Computed values

Q: What does PBEsol give for orthorhombic PbZrO4 (Cmmm)?
A: The reciprocal of the direction-averaged inverse hole effective mass is 1.827 mₑ, the G_VRH is 70.48 GPa, the VRH Young's modulus is 185.7 GPa, the VRH Poisson's ratio is 0.317 and the longitudinal sound speed in the polycrystalline material is 5.933 km s⁻¹.

Q: What does SevenNet-l3i5 (machine-learned potential) give for tetragonal RhMoZr2 (P4/mmm)?
A: The volume per atom is 18.6 Å³/atom.

Q: What does HSE06 give for Ni3Al2Bi (P-6m2)?
A: The calculated VBM–CBM gap is 0.00 eV.

Q: What does LDA give for cubic Co3ScC (Pm-3m) (keeping the ScRh3C lattice)?
A: The net magnetic moment μ is 0.00 Bohr magnetons per atom.

Task: estimate the PBEsol result for Li3H3I2ClBr3 (Cm).
Answer: bulk modulus K 11 GPa

Task: estimate the optPBE-vdW result for rhombohedral SiSbTe3 (R-3).
Answer: formation energy -0.12 eV/atom

Q: What does SevenNet-0 (machine-learned potential) give for Ba2SnF6 (Immm)?
A: The volume per atom is 19.4 Å³/atom.

Task: estimate the PBEsol result for tetragonal Mg2SrSb2 (I4/mmm) (keeping the SrMg2Bi2 lattice).
Answer: calculated VBM–CBM gap 0.20 eV

Task: estimate the SevenNet-l3i5 (machine-learned potential) result for rhombohedral Sn2ZnCuO6 (R3).
Answer: volume per atom 11.8 Å³/atom

Q: What does r²SCAN give for tetragonal GaPtRh2 (P4/mmm) (keeping the Rh2PtSn lattice)?
A: The basal-plane ρλ is 9.049 10⁻¹⁶ Ω m² and the ρ0 × λ (∥ c) is 7.535 10⁻¹⁶ Ω m².

Task: estimate the MS1 result for fluorite-type lead dioxide.
Answer: volume per atom 12.8 Å³/atom
Experimentally, PbO2 (P42/mnm) has a volume of 13.87 Å³/atom (diffraction).

Q: What does r²SCAN give for cubic RhScLiP (F-43m)?
A: The reciprocal of the direction-averaged inverse hole effective mass is 0.306 mₑ.